DFT results

Task: estimate the HSE result for CuPt4 (space group I4/m).
Answer: atomic volume 14.6 Å³ per atom

Q: What does GGA-PBEsol give for LuCu$_{4}$Ga (space group Cmmm)?
A: The lowest zone-center optical phonon frequency (negative if imaginary) is 69.29 cm^-1, the EPC constant λ is 0.344 and the electronic MFP λ$_{e}$ (T = 300 K) is 9.733 nm.

Task: estimate the GGA-PBEsol result for MgScCu (space group I4mm).
Answer: directionally averaged resistivity–mean free path product 9.857 10⁻¹⁶ Ω m², in-plane ρλ product 10.11 10⁻¹⁶ Ω m², product of resistivity and electron mean free path along the c direction 9.382 10⁻¹⁶ Ω m², Voigt-Reuss-Hill Poisson ratio ν$_{VRH}$ 0.247, longitudinal wave velocity of the polycrystalline aggregate 5.323 km s⁻¹ and speed of sound (shear waves, polycrystal) 3.084 km s⁻¹

Q: What does PET-OMat-S (machine-learned potential) give for HfTi2V6Mn3 (space group Immm) (-1.2% biaxial strain in the (001) plane)?
A: The strain energy per atom is 3.775 meV atom⁻¹ and the average in-plane normal stress (+ tensile, − compressive) is -3.716 GPa.

Task: estimate the GGA-PBEsol result for Cd4SSeTe2 (space group P3m1).
Answer: K$_{0}$ 47 GPa

Q: What does HSE give for K4SiGeAs4 (space group I222)?
A: The maximum zone-centre vibrational frequency of the computational cell is 388.8 cm^-1 and the mixing energy relative to K$_{2}$SiAs$_{2}$ and K$_{2}$GeAs$_{2}$ in the Ibam structure is 1.110 meV atom⁻¹.

Q: What does MS1 give for Ru$_{2}$AlNi (space group Pmm2)?
A: The DOS near E$_{F}$ (about ±0.2 eV) is 0.591 states/eV per atom and the mean Fermi velocity ⟨v$_{F}$⟩ is 3.523 10⁵ m/s.

Task: estimate the SCAN0 result for Na$_{2}$InGaS$_{4}$ (space group I$\bar{4}$).
Answer: calculated direct band gap 4.312 eV

Q: What does r²SCAN give for Zn$_{7}$S$_{5}$Te$_{2}$ (space group R3m)?
A: The hole effective mass m$_{h}$* harmonically averaged over directions is 0.311 mₑ.

Q: What does PET-MAD-S 1.6 (machine-learned potential) give for SrTiPt2In (space group I-4m2) (remark: without LO-TO splitting)?
A: The top zone-centre optical mode is 212 cm^-1.

Q: What does AM05 give for KSrCO$_{3}$F (space group P$\bar{6}$m2)?
A: The atomic volume is 16.2 Å³ per atom.
In experiments on it, the volume is 16.07 Å³/atom (293 K, diffraction).

Q: What does GGA-PBEsol give for TiNi6Cd (space group P4/mmm)?
A: The formation energy per atom is -0.21 eV per atom.

Task: estimate the HSE result for AlCoCuNi (space group Pmmm) (remark: doubtful).
Answer: atomic volume 12.0 Å³ per atom

Task: estimate the r²SCAN result for Mo4S7Se (space group Cm).
Answer: hole effective mass m$_{h}$* harmonically averaged over directions 0.759 mₑ

Q: What does HSE12s give for Ti$_{2}$VRh$_{9}$ (space group P$\bar{3}$m1)?
A: The atomic volume is 13.4 Å³ per atom.

Task: estimate the PET-OMAD-S (machine-learned potential) result for Mg$_{3}$CdHgSeTe$_{4}$ (space group Cm).
Answer: atomic volume 32.4 Å³ per atom

Task: estimate the RS-DDH result for cesium hexabromoselenate (space group Fm$\bar{3}$m).
Answer: calculated direct band gap 3.463 eV

Q: What does DFT-LDA give for CdNiC2O6 (space group R-3) (-1% biaxial strain in the (0001) plane)?
A: The magnetic moment is 0.20 μB per atom.

Task: estimate the HSE result for Sn4CGe3 (space group P-4m2) (remark: doubtful: it includes the strain energy of another functional's geometry).
Answer: formation energy per atom 0.41 eV per atom

Task: estimate the HSE12s result for Pd$_{6}$In$_{3}$Mg$_{2}$Ga (space group Cmmm).
Answer: atomic volume 16.4 Å³ per atom

Q: What does GGA-PBEsol give for Sr$_{2}$PtAuZn$_{2}$Si$_{4}$ (space group C222)?
A: The longitudinal wave velocity of the polycrystalline aggregate is 4.755 km s⁻¹, the speed of sound (shear waves, polycrystal) is 2.692 km s⁻¹ and the Debye temperature (elastic) is 337.9 K.

Task: estimate the GFN1-xTB (tight binding) result for B$_{2}$NP (space group P$\bar{4}$m2) (under 8 GPa pressure).
Answer: lowest zone-center optical phonon frequency (negative if imaginary) 387.0 cm^-1

Task: estimate the SOGGA result for Mg$_{2}$WCu$_{3}$ (space group P4/mmm) (at the lattice parameters of Mg$_{2}$WRh$_{3}$).
Answer: DOS near E$_{F}$ (about ±0.2 eV) 0.410 states/eV per atom

Task: estimate the HSE06+D3 result for S (space group Cmme) (at 8 GPa).
Answer: lowest zone-center optical phonon frequency (negative if imaginary) 113.1 cm^-1

Task: estimate the MACE-MPA-0 (machine-learned potential) result for Ce$_{2}$TeH$_{4}$ (space group R$\bar{3}$m).
Answer: elastic constant C$_{44}$ 37.39 GPa, Voigt-Reuss-Hill Poisson ratio ν$_{VRH}$ 0.194, longitudinal wave velocity of the polycrystalline aggregate 4.312 km s⁻¹, speed of sound (shear waves, polycrystal) 2.656 km s⁻¹ and Debye temperature (elastic) 351.2 K

Task: estimate the rev-vdW-DF2 result for Y$_{4}$Ge$_{2}$Br$_{3}$Cl (space group Cm).
Answer: calculated VBM–CBM gap 0.00 eV

Task: estimate the SevenNet-0 (machine-learned potential) result for CdPb$_{3}$S$_{4}$ (space group R3m) (under 0.5 GPa pressure).
Answer: atomic volume 32.3 Å³ per atom

Task: estimate the PBEsol+SOC result for vacancy-ordered double perovskite rubidium hexachlorostannate.
Answer: atomic volume 28.6 Å³ per atom
As measured, it has a volume of 28.94 Å³/atom (diffraction).

Task: estimate the PBEsol+DMFT result for ScHfTi2Sb2 (space group I4mm).
Answer: long-time d-shell moment in the paramagnet (maximum over sites) 0.351 Bohr magnetons, max. d-shell μ$_{inst}$ 1.693 Bohr magnetons and mass enhancement m*/m 1.281

Q: What does evGW0@r²SCAN give for BaSiN$_{2}$ (space group I$\bar{4}$2d)?
A: The calculated direct band gap is 3.678 eV.
Measurements on BaSiN2 (Cmce) find a band gap of 4.1 eV (powder, diffuse reflectance).

Task: estimate the DFT-LDA result for Ca$_{4}$LaYN$_{4}$ (space group P2/m).
Answer: DOS near E$_{F}$ (about ±0.4 eV) 0.213 states/eV per atom

Q: What does rVV10 give for InSbGeSe$_{4}$ (space group R3m)?
A: The formation energy per atom is -0.33 eV per atom.